First-principles data

Task: estimate the RPBE result for LaLuNb2O8 [I-4] (remark: doubtful: it includes the strain energy of another functional's geometry).
Answer: ΔEf -2.99 eV atom⁻¹

Q: What does PET-OMat-S (machine-learned potential) give for Sc3MoN [Pm-3m]?
A: The ΔEf is -0.54 eV atom⁻¹.

Task: estimate the PBEsol result for YVO3 [#74].
Answer: ΔEf -3.00 eV atom⁻¹

Task: estimate the PBEsol result for Ti4WC2N3 [R3m].
Answer: ΔEf -1.28 eV atom⁻¹

Q: What does PBE give for Sn5Ge7 [Cm] (remark: doubtful: it includes the strain energy of another functional's geometry)?
A: The ΔEf is 0.10 eV atom⁻¹.

Task: estimate the PBEsol result for Zr6CN5 [#10].
Answer: ΔEf -1.82 eV atom⁻¹

Task: estimate the PBE result for TiNiSi4 [#166] (remark: doubtful: it includes the strain energy of another functional's geometry).
Answer: ΔEf -0.33 eV atom⁻¹

Q: What does BLYP give for BaAl2TiO6 [#123] (remark: doubtful: it includes the strain energy of another functional's geometry)?
A: The ΔEf is -2.84 eV atom⁻¹.

Q: What does r2SCAN give for Pd3Ir2NiSi3 [Pm]?
A: The ΔEf is -0.58 eV atom⁻¹.

Q: What does PBE give for MnFe6Pt [#65]?
A: The ΔEf is 0.00 eV atom⁻¹.

Task: estimate the optB86b-vdW result for technetium dioxide [#14].
Answer: ΔEf -1.67 eV atom⁻¹
Experimentally, it has a formation enthalpy of -431 kJ/mol.

Task: estimate the rev-vdW-DF2 result for GeGa2Sb2Te7 [P-3m1].
Answer: ΔEf -0.14 eV atom⁻¹

Task: estimate the PBEsol result for TaNbVN3 [#174].
Answer: ΔEf -1.26 eV atom⁻¹

Q: What does PBEsol give for Li2NbBiO6 [#148]?
A: The ΔEf is -1.97 eV atom⁻¹.

Task: estimate the PBEsol result for InGa2AlS6 [#146].
Answer: ΔEf -0.71 eV atom⁻¹

Task: estimate the r2SCAN result for Ba2Zn3As2O2 [#139].
Answer: ΔEf -1.47 eV atom⁻¹

Task: estimate the PET-OMat-S (machine-learned potential) result for V2CoNiSi2 [#160].
Answer: ΔEf -0.47 eV atom⁻¹

Q: What does MACE-MPA-0 (machine-learned potential) give for Rh3Ag3Sb2 [P4mm]?
A: The ΔEf is -0.09 eV atom⁻¹.

Task: estimate the PBE result for β-NaFeO2-type magnesium silicon nitride (remark: doubtful: it includes the strain energy of another functional's geometry).
Answer: ΔEf -1.12 eV atom⁻¹

Q: What does SevenNet-0 (machine-learned potential) give for Li2SnCSiO7 [#11]?
A: The ΔEf is -2.02 eV atom⁻¹.

Task: estimate the r2SCAN result for Cu2Ga2SSe3 [#5] (remark: doubtful: it includes the strain energy of another functional's geometry).
Answer: ΔEf -0.61 eV atom⁻¹

Q: What does PET-MAD-S 1.6 (machine-learned potential) give for Ti3AlC [Pm-3m]?
A: The ΔEf is -0.70 eV atom⁻¹.

Task: estimate the r2SCAN result for KRbInLiCl6 [#216].
Answer: ΔEf -1.89 eV atom⁻¹

Task: estimate the PBE result for yttrium niobate [#13] (relaxed from the Pc structure).
Answer: ΔEf -3.21 eV atom⁻¹

Q: What does PET-OMat-S (machine-learned potential) give for Au6CSi2 [#189]?
A: The ΔEf is 0.53 eV atom⁻¹.

Task: estimate the r²SCAN+rVV10 result for ThVB4 [#65] (remark: doubtful: it includes the strain energy of another functional's geometry).
Answer: ΔEf -0.72 eV atom⁻¹

Task: estimate the LDA result for Bi2As2Se3Te3 [#8] (remark: doubtful: it includes the strain energy of another functional's geometry).
Answer: ΔEf -0.10 eV atom⁻¹

Q: What does PBE give for ordered Si0.5Ge0.5O2 [#18]?
A: The ΔEf is -2.04 eV atom⁻¹.

Task: estimate the SevenNet-0 (machine-learned potential) result for Zn2SeS [P63mc].
Answer: ΔEf -0.75 eV atom⁻¹

Q: What does PET-OMat-S (machine-learned potential) give for Pt2Si3 [P63/mmc]?
A: The ΔEf is -0.54 eV atom⁻¹.

Task: estimate the PET-OMAD-S (machine-learned potential) result for SrCaCd4As4 [#12].
Answer: ΔEf -0.61 eV atom⁻¹

Q: What does SevenNet-0+D3(BJ) (machine-learned potential) give for M'-yttrium tantalate [#13]?
A: The ΔEf is -3.35 eV atom⁻¹.
When YTaO4 (P2/c) is measured, the formation enthalpy is -2067 kJ/mol (M' monoclinic, powder, 298 K, oxide melt solution calorimetry with literature oxide enthalpies).